Simulation summary

Formula	Symmetry	System	Theory	Remark	Result	lab value
anhydrite (CaSO4)	Cmcm	-	DFT-LDA	-	theoretical electronic band gap 5.98 eV	-
MnMoS3	P2_1/m, No. 11	-	DFT (PBEsol)	not the ground state	volume per atom 16.8 A^3/atom	-
S2Zr	Pca2_1, No. 29	-	GW (G0W0@PBEsol)	-	theoretical E_g (direct) 1.907 eV	-
Ga10Ni2ScY	Pmmm, No. 47	-	DFT-LDA	-	heat of formation -0.53 eV/atom	-
fluorite-type H2Lu	Fm-3m, No. 225	-	DFT (PBEsol)	-	cell parameter a 4.963 angstrom; mass density 9.616 g cm⁻³; average nearest-neighbor distance ⟨d_NN⟩ 2.149 angstrom	a = 5.033 Å (cubic fluorite-type, powder), density 9.22 g/cm³ (fluorite)
O5SnTe	Pnma, No. 62	-	DFT (PBE)	without LO-TO splitting	highest phonon wavenumber at q = 0 (without LO–TO splitting) 916 cm⁻¹	-
4H-Ge	P63/mmc	-3% biaxial strain in the (10-10) plane	GFN1-xTB (tight binding)	without LO-TO splitting	highest phonon wavenumber at q = 0 (without LO–TO splitting) 252 cm⁻¹	unstrained Ge (diamond, Fd-3m): highest zone-centre phonon 300.7 cm⁻¹ (single crystal, 298 K, Raman scattering)
MgZn3O4	P3m1	-	WC	-	m_h* (harmonic average over directions) 0.684 m0	-
Bi3GeSbTe7	P3m1, No. 156	-	r²SCAN+rVV10	-	theoretical E_g (direct) 0.676 eV	-
HfTiC2	P4/mmm	-	MACE-MPA-0 (machine-learned potential)	without LO-TO splitting	highest phonon wavenumber at q = 0 (without LO–TO splitting) 609 cm⁻¹	-
Ru5Ta3W2	P2/m, No. 10	-1% biaxial strain parallel to (001)	MACE-MPA-0 (machine-learned potential)	-	strain energy per atom 4.548 meV/atom; average in-plane normal stress (+ tensile, − compressive) -4.702 GPa	-
GeLi8O6	R-3, No. 148	-	DFT (PBEsol)	doubtful	m_h* (harmonic average over directions) 1.387 m0	-